First-principles data

DFT-LDA run on InGaNAs (R3m), (11-20) surface, 5.4 Å film finished: VBM depth below vacuum = 4.86 eV
r²SCAN run on LuNbO4 (110) (I41/amd), 7.6 Å thick layer finished: electron affinity (EA) = 3.63 eV
r²SCAN run on CdO (Fm-3m), (001) surface, 4.7 Å film finished: E_surf = 0.77 J/m² [experiment: CdO (Fm-3m): mean surface energy 0.5 J/m² (rough surface enthalpy from heat of dissolution of powder, heat of solution calorimetry)]
GGA-PBEsol run on Zn2SSe (R3m), (11-20) surface, 3.9 Å film finished: E_surf = 0.36 J/m²
DFT-LDA run on Hg3Mg3Se4S2 (Cm) finished: calculated energy band gap = 0.26 eV
GGA-PBE run on fcc Sc finished: calculated energy band gap = 0.00 eV [experiment: Sc (P63/mmc): band gap 0 eV (a metal, no gap)]
GGA-PBE run on Fe2Ni3 (R-3m), neutral vacancy on the nickel sublattice (next to 12 Ni), 35-site supercell finished: average DOS within approximately ±0.4 eV of the Fermi level = 1.214 states/eV per atom, spin polarisation near the Fermi level = -49.13 %, M_tot per cell = 48.26 Bohr magnetons, maximum site-projected spin moment = 2.559 Bohr magnetons
HSE run on ordered Mg0.5Zn0.5Se (P-4m2) finished: calculated largest energy gap near the Fermi level = 2.784 eV, calculated E_LUMO − E_HOMO = 2.784 eV
GGA-PBEsol run on AuGaSeTe (R3m) finished: average DOS within approximately ±0.2 eV of the Fermi level = 0.190 states/eV per atom, Fermi-surface average of v_F = 3.936 10⁵ m/s
GGA-PBEsol run on rock-salt KI, neutral vacancy on the potassium sublattice, 32-site supercell (remark: doubtful) finished: M_tot per cell = 0.311 Bohr magnetons, maximum site-projected spin moment = 0.032 Bohr magnetons
GGA-PBE run on Sr2TiRuO6 (P4/mmm), neutral vacancy on the oxygen sublattice (next to 2 Ru), 30-atom supercell, elemental reference states finished: formation energy E_f = 4.00 eV
DFT-LDA run on cinnabar (HgS), (10-10) face, 8.3 Å thick layer (remark: doubtful: it includes the strain energy of another functional's geometry) finished: E_surf = 0.75 J/m²
RPBE run on SiO2, film with its surfaces parallel to the (110) planes, slab thickness of about 9 Å finished: VBM depth below vacuum = 7.59 eV
RPBE+D3 run on In3P2Sb (Imm2) (remark: doubtful: the gap is so narrow that the bands may be crossed or inverted) finished: calculated energy band gap = 0.13 eV
PBE+D3(BJ) run on InGaAlAs3 (P3m1), (11-20) surface, 6.2 Å film finished: VBM depth below vacuum = 5.08 eV
HSE06@PBE run on ordered AlSe0.5S0.5, freestanding sheet finished: VBM depth below vacuum = 6.55 eV